DFT results

r2SCAN predicts that Cd substituting for In (site 3 of 3) in PtHgIn (space group P3m1) (1 in 12) (remark: doubtful: it includes the strain energy of another functional's geometry) has a substitutional energy of 0.4 eV.

MACE-MPA-0 (machine-learned potential) gives CsMnP (space group P4/nmm, no. 129) a volume per atom of 31 Å^3/atom. When it is measured, the volume is 26.67 Å³/atom (diffraction).

RPBE predicts that Al2As3Ga2N (space group Cm, no. 8) has a computed VBM–CBM gap of 0.5 eV.

PBEsol gives AsMg6P2Sb (space group C2/m, no. 12) an E_form of -0.4 eV/atom.

HSE06 gives a neutral Al vacancy (site 3 of 7) in Al7P6As (space group Cm) (42-atom cell) a computed widest gap in the density of states around E_F of 1.043 eV, a computed occupied-unoccupied gap of 0.460 eV and a largest local magnetic moment (spin contribution) of 0.278 μB.

PBE gives the (110) surface of NiMg (space group Pm-3m) (6.4 Å film) (remark: doubtful: it includes the strain energy of another functional's geometry) a surface energy per unit area of 1.2 J/m².

PBE gives the AlAsGaN (11-20) surface (space group R3m, no. 160) (7.1 Å film) a computed VBM–CBM gap of 0.8 eV.

r2SCAN predicts that Pb replacing In (Pb_In) in AlIn2P2Sb (space group I-4m2, no. 119) (1 in 10) has a cell length a of 4.234 Å, a cell parameter along the c axis of 18.00 Å, a mean distance between the dopant and its 4 nearest neighbours of 2.816 Å and an atomic volume change ΔΩ/Ω_0 of 1.497 %.

LDA gives the Mg3SSe2 (11-20) surface (space group P3m1, no. 156) (8.3 Å film) an E_vac − E_VBM of 6.4 eV.

r2SCAN gives Hf2O8TiZr (space group I-4, no. 82) a cell length a of 5.023 Å and a cell parameter along the c axis of 10.42 Å.

revPBE+D3(BJ) predicts that a sheet of BiInSe3 (space group R3m) (1 layer) (remark: doubtful) has an E_vac − E_VBM of 5.7 eV.

PBEsol predicts that the (100) surface of Ni2InSb (space group Pmn21) (7.6 Å film) has an average distance from each atom to its closest neighbor of 2.525 Å, a slab thickness between the outermost nuclei of 6.114 Å and a minimum interatomic distance of 2.512 Å.

PET-OMat-S (machine-learned potential) gives rutile O2V (remark: doubtful: it relaxed to a cell whose proportions differ from the given one's by over 8%) a volume per atom of 10 Å^3/atom. In experiments on it, the volume is 9.77 Å³/atom (diffraction).

PBEsol gives the Ag2CuSn (0 1 0) surface (space group Pm, no. 6) (16.0 Å film) an average distance from each atom to its closest neighbor of 2.738 Å, a slab thickness between the outermost nuclei of 14.11 Å and a minimum interatomic distance of 2.625 Å.

PBEsol gives CdIn4Se8Zn (space group C2, no. 5) an electron effective mass of 0.09 m₀.

LDA gives Ag2Ga2SrZr (space group Imm2, no. 44) an electronic density of states near the Fermi level (within about 0.2 eV) of 0.692 states/eV per atom.

LAK predicts that Na replacing Ca (Na_Ca) in infinite-layer CaCuO2 (1 in 8) has an electronic density of states near the Fermi level (within about 0.4 eV) of 0.189 states/eV per atom.

MS2 gives the Al2GaP3 (11-20) surface (space group P3m1, no. 156) (5.8 Å film) (remark: doubtful: it includes the strain energy of another functional's geometry) a surface energy per unit area of 1.1 J/m².

LDA gives an ultrathin sheet of STeW (space group R3m, no. 160) (1 layer) a cleaving energy of 0.3 J/m².

PBE gives Al replacing Ta (Al_Ta) in 1T-Se2Ta (under -3% of biaxial strain in the (0001) plane, 25% Al) an electronic density of states near the Fermi level (within about 0.4 eV) of 0.302 states/eV per atom.

PBEsol predicts that the (110) surface of LuAuSn (space group F-43m) (4.6 Å film) has an E_vac − E_VBM of 3.9 eV.

PBEsol predicts that the CdMgTe2 (11-20) surface (space group R3m, no. 160) (4.6 Å film) has a surface energy per unit area of 0.3 J/m².

AM05 predicts that a neutral Al monovacancy (V_Al) (site 2 of 5) in Al9Nb2Ti (space group C2/m, no. 12) (36-atom cell, from the pure elements) (remark: doubtful: it includes the strain energy of another functional's geometry) has an energy of formation of 3.0 eV.

AM05 gives Si (space group C2/m, no. 12) a computed widest gap in the density of states around E_F of 0.228 eV and a computed occupied-unoccupied gap of 0.228 eV. Experimentally, Si (cubic, Fd-3m) has a band gap of 1.12 eV (298 K).